Formula; Space group; experimental value; Functional; Formation energy [eV/atom]
B2 YMg; Pm-3m; formation enthalpy = -25.2 kJ/mol (powder); GGA-PBEsol; -0.1
paraelectric CsH2PO4; -; formation enthalpy = -374 kcal/mol (298 K); HSE; -1.9